Simulation summary

At the PET-OMAD-S (machine-learned potential) level, RhSn (P6$_3$/mmc, no. 194) (cell parameters taken from RhBi) (remark: without LO-TO splitting) shows a top zone-centre optical mode of 182 1/cm.
According to TASK, Li4AgBr5 (R3m) has a calculated direct gap E$_g$,dir of 4.200 eV.
At the WC level, Mn$_2$B$_2$Si (Cmmm, no. 65) (-2.4% (001) biaxial strain) shows a D(E) averaged from about 0.2 eV below to about 0.2 eV above E$_F$ of 0.566 states/eV per atom.
According to GGA-PBEsol, silver aluminium telluride (P3m1, no. 156) has a formation energy per atom of -0.21 eV/atom.
According to DD-RSH-CAM, Ga$_3$Al$_2$P$_5$ (Imm2, no. 44) has a calculated direct gap E$_g$,dir of 2.381 eV.
At the DFT-LDA level, carbon dioxide (R-3m, no. 166) (remark: without LO-TO splitting) shows a top zone-centre optical mode of 2346 1/cm. As measured, CO2 (alpha-CO2 (cubic), Pa-3) has a highest zone-centre phonon of 2344 cm⁻¹ (film, 65 K, infrared transmission spectroscopy).
At the r²SCAN level, PdRh2Al3 (P-3m1) shows a theoretical density of 8.027 g/cm³, a nearest-neighbor distance averaged over all atoms of 2.582 Å, a lattice constant a of 4.247 Å, a c-axis lattice parameter of 5.208 Å, an average distance from Rh to its 8 nearest neighbors of 2.598 Å and an average distance from Pd to its 8 nearest neighbors of 2.610 Å.
At the GGA-PBEsol level, SrInClBr$_2$ (P2$_1$/m, no. 11) (+2.4% (001) biaxial strain) shows an energy difference ΔE with respect to the unstrained lattice of 2.684 meV/atom and a mean in-plane stress σ$_∥$ (positive = tensile) of 0.533 GPa.
According to N12, InGaP$_2$ (Cmmm, no. 65) (under an applied pressure of 3 GPa) has a lowest optical phonon frequency at Γ (imaginary shown as negative) of 49.43 1/cm, an average ε$_∞$ of 8.991 and a polarization-averaged long-wavelength refractive index of 2.998.
According to HSE, Mg$_3$PtZn$_3$Ge$_2$ (P-62m, no. 189) has an elastic stiffness c33 of 121.6 GPa, an elastic stiffness c44 of 22.19 GPa, a Poisson's ratio (Hill) of 0.339, a polycrystalline longitudinal elastic wave velocity v$_l$ of 4.210 km s⁻¹, an aggregate shear-wave velocity V$_S$ of 2.077 km s⁻¹ and a Debye temperature derived from elastic moduli of 267.2 K.
At the HSE06+D3(BJ) level, CuC2P3 (Cmcm) (remark: doubtful: it relaxed to a cell whose proportions differ from the given one's by over 8%) shows a formation energy per atom of 0.95 eV/atom.
According to HSEsol, NbGa (Cmcm, no. 63) (-1.5% (010) biaxial strain) (remark: doubtful: the average over energy may be far from the value at the Fermi level itself, and can even change the other way) has a D(E) averaged from about 0.2 eV below to about 0.2 eV above E$_F$ of 0.188 states/eV per atom.
At the r²SCAN level, GaAl$_2$N$_2$P (P3m1, no. 156) (under uniaxial strain of -2.25% in the [11-20] direction) shows a mean lateral strain ε$_{lat}$ of 0.569 %.
According to GGA-PBEsol, FePS (P2$_1$/c, no. 14) (remark: without LO-TO splitting) has a top zone-centre optical mode of 498 1/cm.
At the r²SCAN level, Ga$_2$Al$_2$BP$_5$ (R3m, no. 160) (+1.5% (10-10) biaxial strain) shows an energy difference ΔE with respect to the unstrained lattice of 5.340 meV/atom and a mean in-plane stress σ$_∥$ (positive = tensile) of 2.997 GPa.
At the GGA-PBEsol level, In$_3$B$_2$NAs$_4$ (R3m, no. 160) shows a calculated E$_{gap}$ of 0.00 eV.